[r²SCAN] Hf3ZrC2N2 [P4/mmm]: lattice parameter a = 3.256 angstrom, c-axis length = 9.181 angstrom, crystallographic density Dx = 11.58 g/cc, average distance from each atom to its closest neighbor = 2.282 angstrom
[r²SCAN] V2In [I4/mmm], -1% biaxial strain in the (001) plane: lattice parameter a = 3.153 angstrom, c-axis length = 9.471 angstrom, crystallographic density Dx = 7.644 g/cc, average distance from each atom to its closest neighbor = 2.612 angstrom, d_min(In–first shell) = 2.884 angstrom, distance from In to its farthest first-shell neighbor = 3.153 angstrom
[r²SCAN] In₃AlAs₂Sb₂ [P3m1]: lattice parameter a = 4.390 angstrom, c-axis length = 14.52 angstrom, crystallographic density Dx = 5.242 g/cc, average distance from each atom to its closest neighbor = 2.648 angstrom, d_min(As–first shell) = 2.471 angstrom, distance from As to its farthest first-shell neighbor = 2.676 angstrom
[r²SCAN] ZrNbGa intermetallic [I4/mmm]: lattice parameter a = 3.859 angstrom, c-axis length = 15.23 angstrom, crystallographic density Dx = 7.436 g/cc, average distance from each atom to its closest neighbor = 2.782 angstrom, average distance d_avg from Ga to the 9 nearest atoms = 2.815 angstrom
[r²SCAN] Ta₃Ru₄Cu intermetallic [Pmmm], +1.5% strain applied along the [001] axis: lattice parameter a = 3.206 angstrom, lattice parameter b = 4.301 angstrom, c-axis length = 8.761 angstrom, crystallographic density Dx = 13.89 g/cc, average distance from each atom to its closest neighbor = 2.630 angstrom, d_min(Cu–first shell) = 2.682 angstrom
[r²SCAN+D3(BJ)] Hf2PtSe3STe2 [Cm]: lattice parameter a = 19.01 angstrom, lattice parameter b = 3.796 angstrom, c-axis length = 6.305 angstrom, crystallographic density Dx = 7.862 g/cc, average distance from each atom to its closest neighbor = 2.579 angstrom, lattice angle β of the conventional cell = 91.92 °
[r²SCAN] Pt₂AuIn intermetallic [P4/mmm]: lattice parameter a = 4.130 angstrom, c-axis length = 3.929 angstrom, crystallographic density Dx = 17.39 g/cc, average distance from each atom to its closest neighbor = 2.850 angstrom
[r²SCAN] Ca₈LiPd₃ intermetallic [P422] (remark: doubtful: the k-mesh, or the interpolation on it, may be too coarse): lattice parameter a = 7.273 angstrom, c-axis length = 6.623 angstrom
[r²SCAN] B2NP [P-4m2], at 6 GPa: lattice parameter a = 2.877 angstrom, c-axis length = 4.106 angstrom, crystallographic density Dx = 3.254 g/cc, average distance from each atom to its closest neighbor = 1.722 angstrom, d_min(B–first shell) = 1.672 angstrom, distance from B to its farthest first-shell neighbor = 1.874 angstrom
[r²SCAN] rubidium potassium indium chloride (RbK₂InCl₄) [P2/m], (001)-plane biaxial strain: -0.75%: lattice parameter a = 7.743 angstrom, lattice parameter b = 4.480 angstrom, c-axis length = 7.937 angstrom, crystallographic density Dx = 2.680 g/cc, average distance from each atom to its closest neighbor = 3.161 angstrom, d_min(In–first shell) = 3.220 angstrom
[r²SCAN] Na₂HOCl [P2₁/m]: lattice parameter a = 5.830 angstrom, lattice parameter b = 3.634 angstrom, c-axis length = 7.267 angstrom, crystallographic density Dx = 2.171 g/cc, average distance from each atom to its closest neighbor = 1.855 angstrom, lattice angle β of the conventional cell = 102.1 °
[r²SCAN] Ca2V2O7 [P-1], +1% biaxial strain in the (001) plane: lattice parameter a = 6.728 angstrom, lattice parameter b = 7.012 angstrom, c-axis length = 7.011 angstrom, crystallographic density Dx = 3.334 g/cc, average distance from each atom to its closest neighbor = 1.825 angstrom, d_min(O–first shell) = 1.657 angstrom; vs experiment: Ca2V2O7 (P-1): a = 6.668, b = 6.923, c = 7.018 Å (powder XRD, on the paper's own axes)